{"formula": "monoclinic SSb4Se5", "sg": "C2/m", "case": "under biaxial strain of -3.6% in the (001) plane, other dimensions fixed", "xc": "TPSS", "density of states within about 0.2 eV of the Fermi level [states/eV per atom]": 0.145}
{"formula": "Cd2Hg4S3Se3", "sg": "Cm", "case": "-2.4% biaxial strain in the (100) plane", "xc": "SCAN", "calculated band gap [eV]": 0.00}
{"formula": "orthorhombic LaN2OTa", "sg": "Fmmm", "case": "+0.75% (001) biaxial strain", "xc": "DFT (PBEsol)", "volume [Å³ per atom]": 13.1}
{"formula": "rhombohedral CS14", "sg": "R-3m", "xc": "rVV10", "volume [Å³ per atom]": 25.4, "experiment": "volume 25.30 Å³/atom (diffraction)"}